According to SG4, CsHBr2 [I4/mcm, no. 140] has a computed Eg of 4.68 eV.
At the PET-OMat-S (machine-learned potential) level, Mo3PtB4 [Pmmm, no. 47] shows a lowest ω_opt(Γ) (< 0 if imaginary) of 88.61 cm⁻¹.
According to DFT-PBEsol, Ir3Fe3Cu2 [Cmmm, no. 65] ((001) in-plane biaxial strain of -1.2%) has an atomic volume of 12.3 A^3/atom.
At the r²SCAN+D3(BJ) level, SnAu2H8 [P-1, no. 2] (-1.6% uniaxial strain parallel to [100]) shows a computed Eg of 0.00 eV.
According to DFT-PBEsol, HgBeP [P63/mmc, no. 194] has an enthalpy of formation of 0.08 eV atom⁻¹.
According to M06-SX, MgIn2SnN4 [I-42m, no. 121] has a computed Eg of 1.63 eV.
At the DFT-PBEsol level, ScMnCu2 [P4/mmm, no. 123] shows a lowest ω_opt(Γ) (< 0 if imaginary) of 126.9 cm⁻¹.
At the EAM (force field) level, CoAg3Cu4 [P2/m, no. 10] shows an arithmetic mean of the Voigt and Reuss shear moduli of 30.80 GPa, a Hill-averaged Young's modulus of 85.31 GPa, a Poisson's ratio (Hill) of 0.385, a vL (polycrystal) of 4.192 km s⁻¹, a polycrystalline shear wave velocity of 1.813 km s⁻¹ and a Debye temperature ΘD from the average sound velocity of 252.4 K.
According to DFT (LDA), Y4SnPTe2 [P2/m, no. 10] has a DOS within ~0.2 eV of EF of 0.316 states/eV per atom.
According to GFN1-xTB (tight binding), WNb3S7Te [Pm, no. 6] (4.5 GPa) has a computed Eg of 0.00 eV.
According to evGW@r²SCAN, C4H8N2S3 [P21, no. 4] (3 GPa) has a computed Eg of 3.68 eV.
At the DFT (r2SCAN) level, RuCo2Ni2Si10 [R3m, no. 160] shows a DOS within ~0.4 eV of EF of 0.254 states/eV per atom.
At the r²SCAN+SOC level, TiCr2NbO8 [C222, no. 21] shows a computed Eg of 0.00 eV.
According to RPA@PBEsol, Ti2InN [R3m, no. 160] (remark: doubtful: it includes the strain energy of another functional's geometry) has an enthalpy of formation of -1.07 eV atom⁻¹.
According to DFT (r2SCAN), K2NiF4-type Rb2NiF4 (parallel spins) has an atomic volume of 16.3 A^3/atom.
At the DFT (r2SCAN) level, Ba4Sn2As5 [P2/m, no. 10] shows a DOS within ~0.4 eV of EF of 0.471 states/eV per atom.
At the PBEsol+D3(BJ) level, PbH4 [C2/c] shows a computed min. direct gap of 4.050 eV.
According to MACE-MPA-0 (machine-learned potential), YTaN2O [Pmc21, no. 26] has an atomic volume of 13.2 A^3/atom.
According to hybrid DFT (HSE06), Nb8Mn [Fmmm, no. 69] (4 GPa) has a DOS within ~0.2 eV of EF of 0.906 states/eV per atom.
At the r²SCAN+D3(BJ) level, Zr2PtS6 [P-31m] (+1% biaxial strain in the (0001) plane) shows an atomic volume of 22.1 A^3/atom.
At the DFT (r2SCAN) level, Hf5MoCo4 [P4/mmm, no. 123] (+3% shear, axes [100] and [001]) shows a net magnetization of 0.34 μ_B/atom.
At the DFT (r2SCAN) level, L10 NiFe [P4/mmm] shows a DOS within ~0.2 eV of EF of 0.609 states/eV per atom, a mean Fermi speed of 5.284 10⁵ m/s, a DOS spin polarization near EF of -56.02 % and a largest local magnetic moment (spin contribution) of 2.930 μ_B. Experimentally, NiFe (alloy, Fm-3m) has an ordered moment of 2.6 μB (for Fe, neutron diffuse scattering).
According to hybrid DFT (HSE06), YAg [Cmcm] has an enthalpy of formation of -0.31 eV atom⁻¹. Measurements on YAg (Pm-3m) find a formation enthalpy of -53.6 kJ/mol.
According to DFT (r2SCAN), Ti2Nb2CrN5 [R3m, no. 160] has a net magnetization of 0.26 μ_B/atom.
According to DFT (r2SCAN), InPS3Se [P1] has a computed min. direct gap of 2.647 eV.
According to DFT (r2SCAN), SrPdBr6 [R-3, no. 148] has a computed min. direct gap of 1.065 eV.
At the PBEsol+DMFT level, MnRu2Ga [R-3m, no. 166] shows a largest local d moment surviving at long times in the paramagnet of 2.838 μ_B and a maximum short-time (τ = 0) d-shell moment of 3.164 μ_B.
At the r²SCAN+D3(BJ) level, Li2MgCuF6 [P4/mmm, no. 123] shows an enthalpy of formation of -2.74 eV atom⁻¹.
At the hybrid DFT (HSE06) level, Mg4Sn3S7 [Imm2, no. 44] shows a lattice parameter a of 3.802 Å, a lattice constant b of 5.548 Å, a unit-cell parameter c of 27.75 Å, a calculated density of 3.845 g/cm^3, a ⟨dNN⟩ of 2.628 Å and a shortest bond length from Mg to its first coordination sphere of 2.533 Å.
According to GW (G0W0@r²SCAN), ordered In0.375Al0.625Sb0.875As0.125 [R3m, no. 160] has a computed min. direct gap of 0.465 eV.
According to WC, Li2NiIn [F-43m, no. 216] (in the unit cell of Li2PtIn) has a DOS within ~0.2 eV of EF of 0.499 states/eV per atom, a mean Fermi speed of 6.434 10⁵ m/s and a largest local magnetic moment (spin contribution) of 0.000 μ_B.
At the MACE-MPA-0 (machine-learned potential) level, orthorhombic tungsten diphosphide (+4.5% shear, axes [001] and [100]) shows an energy relative to the unstrained structure of 13.51 meV per atom and a tangential stress of 6.510 GPa.